MoTi4C4 in I4/m, tetragonal / MACE-MPA-0 (machine-learned potential) / volume 11.2 Å^3/atom
Cu3Au-type AuAg3 / PBEsol / volume 16.7 Å^3/atom
CoPdPt2Se6 in R-3 / PBEsol / volume 19.5 Å^3/atom
ZrY2Sb3 in I4/mmm, tetragonal / PBEsol / volume 26.9 Å^3/atom
CoFeLaB2 in I-4m2, tetragonal / PBEsol (remark: doubtful: it relaxed to a cell whose proportions differ from the given one's by over 8%) / volume 13.0 Å^3/atom
AgMgCl3 in R-3, rhombohedral / PBEsol / volume 21.6 Å^3/atom
Sr2NiPdIn2 in Pmn21 / PBEsol / volume 23.3 Å^3/atom
W8Ta in I4/mmm, tetragonal / SevenNet-0 (machine-learned potential) / volume 16.4 Å^3/atom
ZrGeO4 in I41/amd / SCAN / volume 11.9 Å^3/atom [measured: ZrGeO4 (I41/a): volume = 10.41 Å³/atom (diffraction)]
TiHf2Se4Te2 in C2/m, monoclinic / rVV10 / volume 26.8 Å^3/atom
HfZrNb2Se6Te2 in Pm / BEEF-vdW / volume 26.3 Å^3/atom
Pd3Rh3ScY5 in Imm2, orthorhombic / PBEsol / volume 19.5 Å^3/atom
In2AuPt2La3Mg in Amm2, orthorhombic / PBEsol / volume 23.5 Å^3/atom
Y3AsP2O12 in C222, orthorhombic / MACE-MPA-0 (machine-learned potential) / volume 21.6 Å^3/atom
PtNiSi2 in P21/m / LDA / volume 13.2 Å^3/atom
NiTiSi in P-62m, hexagonal / PBEsol / volume 12.8 Å^3/atom [measured: NiTiSi (Pnma): volume = 13.19 Å³/atom (diffraction)]